When Bi₂CaI₄ (space group No. 11) is calculated with DFT-HSE06, the calculated smallest direct band-gap energy E_g,dir is 1.48 eV.
When Be₃Tl₂S₄ (space group No. 72) is calculated with DFT-r2SCAN, the net magnetic moment μ is 0.0 Bohr magnetons per atom.
When WO₃ (space group No. 14) is calculated with DFT-r2SCAN, the heat of formation is -2.3 eV per atom. In the lab, WO3 (monoclinic, P21/c) shows a formation enthalpy of -842.7 kJ/mol, or -2.184 eV/atom (298 K).
We ran DFT-PBE on Cs3SrCa2Bi3 (space group Cmme) and found that its net magnetic moment μ is 0.0 Bohr magnetons per atom.
When Fe3CrO6 (space group R3) is calculated with PBE+U, the heat of formation is -1.8 eV per atom.
When HgBr₂ (space group No. 62) is calculated with DFT-HSE06, the calculated band gap is 3.1 eV. When HgBr2 (Cmc21) is measured, the band gap is 3.5 eV.
We ran r2SCAN+rVV10 on monoclinic Ag₂Te and found that its shear modulus is 15.7 GPa and its Young's modulus is 41.3 GPa.
When AlCoSi (space group No. 62) is calculated with DFT-PBEsol, the net magnetic moment μ is 0.0 Bohr magnetons per atom.
We ran DFT-r2SCAN on KNbC₃N₃ (space group No. 164) and found that its heat of formation is 0.0 eV per atom.
When ZrBaB₂S₆ (space group No. 148) is calculated with DFT-HSE06, the calculated band gap is 2.6 eV.
We ran DFT-r2SCAN on AuPtHo₆ (space group No. 38) and found that its heat of formation is -0.6 eV per atom.
We ran DFT-r2SCAN on SnSbAs₂ (space group No. 160) and found that its heat of formation is 0.0 eV per atom.
When zincblende MgTe is calculated with DFT-HSE06, the calculated band gap is 3.3 eV. Measurements on it find a band gap of 3.4 eV (zincblende, direct, low temperature).
We ran DFT-PBE on Cs2TlMnF6 (space group Fm-3m) and found that its net magnetic moment μ is 0.4 Bohr magnetons per atom.
We ran r2SCAN+rVV10 on ScReF7 (space group I4mm) and found that its heat of formation is -3.1 eV per atom.
We ran DFT-r2SCAN on ZnPt₃Sc₂ (space group No. 164) and found that its average volume per atom is 17 Å^3/atom.
We ran DFT-r2SCAN on ScCuSrTe₂Se (space group No. 63) and found that its heat of formation is -1.4 eV per atom.
We ran r2SCAN+rVV10 on ScCuEuTe₃ (space group No. 63) and found that its bulk modulus B_0 is 48 GPa.
When GaCuNi₅Ge (space group No. 25) is calculated with DFT-r2SCAN, the shear modulus is 57.4 GPa and the Young's modulus is 157 GPa.
When (CO2)(Br2) (space group C2/m) is calculated with r2SCAN+rVV10, the average volume per atom is 25 Å^3/atom.
We ran DFT-PBEsol on OsNaO₃ (space group No. 11) (remark: the magnetic order is undecided) and found that its net magnetic moment μ is 0.0 Bohr magnetons per atom.
When Ca₂C₆P (space group No. 166) is calculated with r2SCAN+rVV10, the net magnetic moment μ is 0.0 Bohr magnetons per atom.
When alpha-Fe₂O₃ is calculated with DFT-r2SCAN, the density is 5.32 g/cc, the decomposition energy ΔE_d (compound minus competing phases) is -80 meV per atom and the cohesive energy of the solid is 5.26 eV per atom. Experiment gives Fe2O3 (R-3c) a density of 5.25 g/cm³ (hematite) and a cohesive energy of 4.97 eV per atom.
When HfGeS (space group No. 129) is calculated with DFT-PBE, the average volume per atom is 18 Å^3/atom. Experiment gives it a volume of 17.25 Å³/atom (diffraction).
When LaLiO₂ (space group No. 63) is calculated with DFT-r2SCAN, the calculated smallest direct band-gap energy E_g,dir is 3.33 eV.
We ran r2SCAN+U on CrKO₂ (space group No. 194) and found that its largest atomic magnetic moment is 2.47 μB, its saturation magnetisation μ_0M_s is 0.00 T and its lowest energy among non-FM spin configurations, referenced to FM is -3 meV per magnetic atom.
We ran G0W0 with the Bethe-Salpeter equation (from r2SCAN) on CsScS2 (space group I-42d) and found that its calculated optical energy gap from BSE on top of G0W0 is 4.06 eV, its lowest zero-momentum exciton energy E_X (G0W0/BSE) is 4.06 eV and its calculated exciton binding energy E_b accounted for in the optical band gap is 0.84 eV.
We ran DFT-r2SCAN on AgLi₂F₄ (space group No. 15) and found that its largest atomic magnetic moment is 0.57 μB, its saturation magnetisation μ_0M_s is 0.00 T and its lowest energy among non-FM spin configurations, referenced to FM is -5 meV per magnetic atom.
We ran DFT-PBE on K2TlBi (space group Fm-3m) and found that its density is 5.36 g/cc, its decomposition energy ΔE_d (compound minus competing phases) is 58 meV per atom and its cohesive energy of the solid is 1.81 eV per atom.
When NaLi(N3)2 (space group C2/m) is calculated with DFT-r2SCAN, the average volume per atom is 12 Å^3/atom.
When FeMnF₆ (space group No. 2) is calculated with r2SCAN+U, the heat of formation is -2.7 eV per atom.
We ran DFT-r2SCAN on Na2RuSbO6 (space group R-3) and found that its largest atomic magnetic moment is 1.41 μB, its saturation magnetisation μ_0M_s is 0.00 T and its lowest energy among non-FM spin configurations, referenced to FM is -227 meV per magnetic atom.